Computed values

- monoclinic CsIn₃O₅ in P2/m, #10: DFT (r2SCAN) formation energy from the elements -1.7 eV per atom
- tetragonal Pt₂Ge in I4/mmm, #139: r2SCAN+rVV10 net spin moment 0.0 μ_B/atom
- rhombohedral magnesium orthotitanate in R3m, #160: DFT (r2SCAN) calculated VBM–CBM gap 3.3 eV
- L21 ScPd₂Ga: DFT (r2SCAN) average volume per atom 16 Å³/atom [experiment: volume = 15.97 Å³/atom (diffraction)]
- BiPoBr in R-3m: rev-vdW-DF2 average volume per atom 37 Å³/atom
- TlNb3S6 in P-62m: r2SCAN, for the best-conducting or the mean polarisation lowest plasmon energy (best-conducting or mean polarization) 0.96 eV
- hexagonal LaHg₃ in P6₃/mmc, #194: DFT (r2SCAN) ρ 11.84 g/cm^3, energy relative to competing phases -23 meV/atom, cohesive energy Ec 1.84 eV per atom, density of states at the Fermi level 0.65 per eV per atom [experiment: density = 12.3 g/cm³ (Ni3Sn type, hexagonal, X-ray density, calculated from measured cell)]
- orthorhombic Sc₂GeB₂ in Cmmm, #65: anisotropic Eliashberg theory in PBEsol Tc obtained by solving the anisotropic Eliashberg equations 1.1 K
- TlF in Imm2: r2SCAN with spin-orbit coupling r²SCAN spin-splitting energy ΔE at the VBM 4 meV, Rashba spin-orbit coupling strength at the top of the valence band in r2SCAN 0.08 eV Å, proportion of spin along one axis at the top of the valence band (r2SCAN meta-GGA) 87 %, overall single-axis fraction of the VBM spin texture (r2SCAN) 87 %, CBM spin splitting (r2SCAN) 0.000 meV
- tetragonal Y₂SbO₂ in I4/mmm, #139: r2SCAN+rVV10 ρ 5.68 g/cm^3, energy relative to competing phases -28 meV/atom, cohesive energy Ec 6.45 eV per atom, density of states at the Fermi level 0.13 per eV per atom
- CaAs in P-62m: DFT-PBEsol average volume per atom 26 Å³/atom [experiment: volume = 26.39 Å³/atom (diffraction)]
- monoclinic Tl₃SrCl₅ in Cm, #8: r2SCAN+rVV10 net spin moment 0.0 μ_B/atom
- CsBiF4 in P21/c: rev-vdW-DF2 calculated smallest valence-to-conduction band separation at the same k-point 5.16 eV
- cubic ScSn₃ in Pm-3m, #221: DFT (r2SCAN) formation energy from the elements -0.2 eV per atom
- orthorhombic lead titanate in Amm2, #38: r2SCAN+rVV10 formation energy from the elements -2.6 eV per atom [experiment: PbTiO3 (distorted CaTiO3 type, P4mm): formation enthalpy = -286.5 kcal/mol (298 K)]
- tetragonal strontium hydride in I4/mmm, #139: hybrid DFT (HSE06) formation energy from the elements -0.4 eV per atom [experiment: SrH2 (α, PbCl2 type, Pnma): formation enthalpy = -177 kJ/mol (298 K)]